Computed values

Within HSE06, CuBiTe2 (I-42d) is found to have a computed E$_{gap}$ of 0.5 eV.
Y$_{4}$AuAsSe$_{2}$ (P2/m, no. 10) was studied in SevenNet-l3i5 (machine-learned potential), where its arithmetic mean of the Voigt and Reuss shear moduli equals 25.35 GPa, its Young's modulus (Voigt–Reuss–Hill average) equals 66.88 GPa, its isotropic Poisson ratio (VRH) equals 0.319, its polycrystalline longitudinal sound velocity equals 3.846 km/s, its polycrystalline shear wave velocity equals 1.982 km/s and its Debye temperature from elastic constants equals 225.2 K.
Within r²SCAN, TiSe (Pnma) (+1.6% uniaxial strain along [001]) is found to have a density of electronic states g(E) within roughly 0.2 eV on either side of the Fermi level of 0.531 states/eV per atom, a strain energy per atom of 1.648 meV atom⁻¹ and a tension-positive uniaxial stress of 1.958 GPa.
gallium(III) arsenide (Cmcm, no. 63) (fixed InAs cell) was studied in HSE06, where its density of electronic states g(E) within roughly 0.4 eV on either side of the Fermi level equals 0.348 states/eV per atom.
CaBiSe$_{2}$Br (C2/m, no. 12) (+1.5% isotropic strain within the (001) plane) was studied in GLLB-SC, where its computed E$_{gap}$ equals 2.8 eV.
Within PET-OMat-S (machine-learned potential), TaCr$_{2}$C (Cmmm, no. 65) (remark: without LO-TO splitting) is found to have a highest-frequency Γ mode without LO–TO splitting of 704 1/cm.
Within PBEsol, CsGdO$_{2}$ (P6$_{3}$/mmc, no. 194) is found to have a net magnetic moment μ of 1.8 Bohr magnetons per atom.
NiAl$_{2}$ (C2/m, no. 12) (+1.5% (100) biaxial strain, out-of-plane dimension fixed) was studied in PBEsol, where its density of electronic states g(E) within roughly 0.2 eV on either side of the Fermi level equals 0.423 states/eV per atom, its strain energy per atom equals 4.923 meV atom⁻¹ and its mean in-plane stress σ$_{∥}$ (positive = tensile) equals 3.943 GPa.
Mg$_{6}$SeS$_{2}$Te$_{3}$ (P31m, no. 157) (+0.5% isotropic strain within the (0001) plane) was studied in TASK, where its computed direct band gap equals 3.841 eV.
CdSbO$_{2}$F (P2$_{1}$/m, no. 11) (+1% [010] uniaxial strain) was studied in HSEsol, where its computed E$_{gap}$ equals 3.0 eV.
Within r²SCAN, CuZr (Cmcm) is found to have a density of electronic states g(E) within roughly 0.2 eV on either side of the Fermi level of 0.894 states/eV per atom and a mean magnitude of the group velocity on the Fermi surface of 2.476 10⁵ m/s.
Ga$_{4}$TeSe$_{3}$ (P6$_{3}$mc, no. 186) (+1% [1$\bar{1}$00] uniaxial strain) was studied in rev-vdW-DF2, where its strain energy per atom equals 0.511 meV atom⁻¹ and its tension-positive uniaxial stress equals 0.701 GPa.
Within HSE06, LaFe$_{2}$Ge (P6$_{3}$/mmc, no. 194) (remark: doubtful: the cell isn't fully relaxed) is found to have a polycrystalline shear wave velocity of 2.489 km/s and a Debye temperature from elastic constants of 298.8 K.
Within r²SCAN, Ti$_{2}$Fe$_{2}$Rh$_{2}$InAl (P$\bar{4}$m2, no. 115) is found to have an arithmetic mean of the Voigt and Reuss shear moduli of 116.1 GPa, a Young's modulus (Voigt–Reuss–Hill average) of 292.4 GPa, an elastic stiffness constant C$_{11}$ of 355.7 GPa, an elastic stiffness constant C$_{12}$ of 116.6 GPa, an elastic stiffness constant C$_{13}$ of 132.7 GPa and an elastic stiffness constant C$_{33}$ of 344.3 GPa.
Within r2SCAN+SOC, Ge$_{2}$W (I4/mmm, no. 139) (remark: doubtful: it includes the strain energy of another functional's geometry) is found to have a formation enthalpy of 0.1 eV/atom.
Mg$_{2}$Fe$_{3}$In (R$\bar{3}$m, no. 166) was studied in MS-PBEl, where its density of electronic states g(E) within roughly 0.2 eV on either side of the Fermi level equals 0.724 states/eV per atom, its near-E$_{F}$ spin polarization equals -52.96 % and its largest local spin magnetic moment μ$_{spin}$ equals 2.566 μB.
Within LDA, CO2 (Pa-3) (+1.5% uniaxial strain along [110]) is found to have a computed E$_{gap}$ of 7.5 eV.
Ga$_{3}$Al$_{3}$P$_{4}$As$_{2}$ (P3m1, no. 156) was studied in Hartree-Fock, where its V/N equals 22 Å3/atom.
Within vdW-DF2, Cr3Si-type Nb$_{3}$Si is found to have a density of electronic states g(E) within roughly 0.2 eV on either side of the Fermi level of 1.376 states/eV per atom.
WIr$_{5}$ (Amm2, no. 38) was studied in r²SCAN, where its formation enthalpy equals -0.2 eV/atom.
Within GFN1-xTB (tight binding), B$_{4}$N$_{2}$PSb (Cm, no. 8) is found to have a V/N of 11 Å3/atom.
Ir$_{3}$Al (I4/mcm, no. 140) was studied in LAK, where its computed E$_{gap}$ equals 0.0 eV.
Within PET-OMAD-S (machine-learned potential), Ir4Rh4Zn4MgAl3 (P-42m) is found to have a bulk modulus of 197 GPa.
Within r²SCAN, Nb$_{3}$Al$_{4}$ (I4/mmm, no. 139) is found to have a density of electronic states g(E) within roughly 0.2 eV on either side of the Fermi level of 0.675 states/eV per atom.
Within r²SCAN, V$_{2}$Ga (Cmcm, no. 63) is found to have a density of electronic states g(E) within roughly 0.2 eV on either side of the Fermi level of 0.685 states/eV per atom.
Within M08-SO, silver tantalate (C2/m, no. 12) (pressurized to 1.5 GPa) is found to have a computed direct band gap of 6.505 eV.
AlS2 (P-1) was studied in HSE06+D3, where its computed direct band gap equals 2.578 eV, its arithmetic mean of the Voigt and Reuss shear moduli equals 11.20 GPa, its Young's modulus (Voigt–Reuss–Hill average) equals 27.72 GPa and its isotropic Poisson ratio (VRH) equals 0.237.
Within r²SCAN, Nb$_{2}$Ir$_{2}$GaBi (I$\bar{4}$2d, no. 122) (fixed Nb$_{2}$Co$_{2}$GaBi cell) (remark: doubtful) is found to have an average electron effective mass of 0.22 m_e.
VB$_{4}$ (Immm, no. 71) was studied in HISS, where its computed E$_{gap}$ equals 0.0 eV.
Within SevenNet-0 (machine-learned potential), zinc tungstate (P2/c, no. 13) is found to have a V/N of 12 Å3/atom. As measured, it has a volume of 11.03 Å³/atom (diffraction).
BaAu$_{2}$Si (R3m, no. 160) was studied in HSE06, where its V/N equals 25 Å3/atom.
Ba$_{2}$GeSe$_{4}$ (P2$_{1}$/m, no. 11) was studied in r²SCAN, where its formation enthalpy equals -1.6 eV/atom.